## TiTaAl6 (space group C2/m), +1% biaxial strain in the (001) plane
DFT (PBEsol) results
longest distance from Ti to its first shell of neighbours: 2.897 Å
strain normal to the (001) plane: -0.592 %

## Pb₅C₃Ge₂ (space group #160)
DFT (PBE) results
lattice constant a: 3.774 Å
lattice constant c: 58.42 Å
density: 8.414 g/cm³
mean distance to the nearest neighbour: 2.488 Å
shortest distance from Pb to its first shell of neighbours: 2.311 Å
longest distance from Pb to its first shell of neighbours: 2.953 Å

## Eu3Sb5O12 (space group I-43m)
DFT (PBEsol) results
volume: 15.9 Å³/atom
observed: volume 16.80 Å³/atom (diffraction)

## Al₃B₄N₆P (space group #44), +3% biaxial strain in the (100) plane
MACE-MPA-0 (machine-learned potential) results
volume: 9.0 Å³/atom

## copper magnesium tin sulfide (Cu₂MgSnS₄) (space group #164)
SCAN results
density of states within about 0.2 eV of the Fermi level: 0.622 states/eV per atom

## ordered ZnS₀.₅Te₀.₅ (space group #160), +2.25% uniaxial strain along [0001]
Stillinger-Weber (force field) results
remark: without LO-TO splitting
highest zone-center phonon frequency: 416 cm-1

## MgPb₂TeO₆ (space group #225), +0.75% biaxial strain in the (001) plane
DFT (PBEsol) results
theoretical band gap: 2.47 eV

## Hf₃CN₂ (space group #63)
WC results
remark: doubtful: it includes the strain energy of another functional's geometry
energy relative to the I4/mmm order: -4.841 meV/atom

## NaCl-type hafnium carbide
DFT-LDA results
Poisson's ratio (Hill average): 0.204
longitudinal speed of sound in a polycrystal: 6.350 km/s
transverse speed of sound in a polycrystal: 3.871 km/s
elastic Debye temperature: 555.9 K
observed: Poisson's ratio 0.166 (NaCl type, 298 K, sample density 11.94 g/cm3, not fully dense), Debye temperature 553 K (from elastic constants, per gram-atom of alloy)

## TiGe₂TaO₆ (space group #225)
DFT (PBEsol) results
density: 6.511 g/cm³
mean distance to the nearest neighbour: 2.110 Å
lattice constant a: 7.827 Å
mean distance from the Ti site to its 6 nearest neighbours: 1.941 Å

## YSiGeNbS₈ (space group #119), -1% biaxial strain in the (001) plane
HSE06@PBE results
theoretical smallest direct gap: 1.921 eV

## Mn₂HgSeTe₂ (space group #156), on the lattice of Zn2HgSeTe2
PW91 results
net magnetic moment: 1.62 μB/atom

## molybdenum ditelluride (MoTe₂), 2D sheet, -1.6% uniaxial strain in its plane, at right angles to a shortest lattice vector
DFT-LDA results
theoretical band gap: 1.22 eV

## SbGa2As3 (space group Imm2)
DFT-LDA results
remark: doubtful: it relaxed to a cell whose proportions differ from the given one's by over 8%
volume: 23.4 Å³/atom

## CaInNH₂ (space group #187)
PBE0 results
theoretical smallest direct gap: 2.248 eV

## Ni2CuSn (space group Pmm2)
DFT (PBEsol) results
volume: 12.8 Å³/atom
observed: Ni2CuSn (Fm-3m): volume 13.05 Å³/atom (diffraction)

## lead(II) bromide (PbBr₂) (space group #136), -1% biaxial strain in the (001) plane
DFT (PBEsol) results
volume: 37.1 Å³/atom
observed: unstrained PbBr2 (Pnma): volume 30.34 Å³/atom (diffraction)

## B1 scandium nitride
DFT (PBE) results
longitudinal speed of sound in a polycrystal: 9.772 km/s
transverse speed of sound in a polycrystal: 6.042 km/s
elastic Debye temperature: 878.2 K
observed: Debye temperature 721 K

## H₃AlO₃ (space group #19)
DFT (PBE) results
volume: 6.9 Å³/atom
observed: H3AlO3 (P21/c): volume 7.39 Å³/atom (diffraction)

## ordered Ga₀.₅Al₀.₅As₀.₅Sb₀.₅ (space group #156)
DFT (PBEsol) results
remark: without LO-TO splitting
highest zone-center phonon frequency: 323 cm-1

## IrCu (space group #187), +1.5% biaxial strain in the (0001) plane
DFT (PBE) results
remark: without LO-TO splitting
highest zone-center phonon frequency: 247 cm-1

## sodium manganese dioxide (NaMnO₂) (space group #12), on the lattice of NaNiO2
PBE+U results
net magnetic moment: 1.00 μB/atom

## Cs₂TlBiF₆ (space group #225)
DFT-LDA results
lowest optical phonon at the zone centre (negative if imaginary): -91.35 cm⁻¹

## Ti3V2Ge3 (space group P63/mcm)
SCAN results
density of states within about 0.4 eV of the Fermi level: 0.671 states/eV per atom